Calculations on MgLa2CoO6 (space group No. 148) ([0001] axis strained uniaxially by +0.8%) with SOGGA11 yield a calculated bandgap of 0.00 eV. With rMGGAC, we obtain for In7GaTe3Se5 (space group No. 156) (remark: doubtful: the run may have ended in a false, metastable or unconverged electronic or spin state) a calculated bandgap of 1.15 eV. With HSE06+D3(BJ), we obtain for SnPt4Te10 (space group C2/m) (at 3 GPa) a calculated bandgap of 0.00 eV. With vdW-DF-C09, we obtain for Mg2PN3 (space group No. 36) ((100) biaxial strain, ε = -1.2%) a calculated bandgap of 3.87 eV. As measured, unstrained Mg2PN3 (Cmc21) has a band gap of 5.3 eV (powder, N K-edge X-ray emission and absorption spectroscopy).